First-principles data

A sheet of Hf2VSe6 (+1% biaxial strain in its plane) was studied in DFT-PBE, where its mean distance to the nearest neighbour equals 2.611 Å, its height between the outermost atoms equals 3.196 Å, its shortest distance from V to its first shell of neighbours equals 2.564 Å and its longest distance from V to its first shell of neighbours equals 2.574 Å.
tetragonal NiCoPtSi6 in I4mm was studied in BLYP, where its density of states within about 0.2 eV of the Fermi level equals 0.226 states/eV per atom.
Within PET-OMat-S (machine-learned potential), BaCaNI in No. 25 is found to have a volume of 34.6 Å³/atom.
Ga$_6$AlP$_2$As$_5$ in No. 8 was studied in PBEsol+D3(BJ), where its energy of formation equals -0.32 eV/atom.
Within PBEsol+D3(BJ), t-Te ([1$\bar{1}$00]–[11$\bar{2}$0] shear strain: +2.25%) is found to have a lowest optical phonon at the zone centre (negative if imaginary) of 78.32 cm⁻¹.
Fe2BiTiO6 in R3 (-1.5% uniaxial strain along [11-20]) was studied in PET-OMat-S (machine-learned potential), where its energy relative to the unstrained cell equals 1.249 meV/atom and its uniaxial stress, positive in tension equals -2.210 GPa.
ordered Hf$_{0.25}$Zr$_{0.75}$Se$_2$ in No. 121 was studied in DFT-PBEsol, where its calculated smallest direct gap equals 0.682 eV.
In the lab, NiFe (alloy, Fm-3m) shows an ordered moment of 2.6 μB (for Fe, neutron diffuse scattering). L10 NiFe was studied in DFT-r2SCAN, where its density of states within about 0.2 eV of the Fermi level equals 0.619 states/eV per atom, its mean Fermi velocity equals 5.018 10⁵ m/s, its spin polarisation near the Fermi level equals -53.58 % and its largest spin moment on one atom equals 2.963 μB.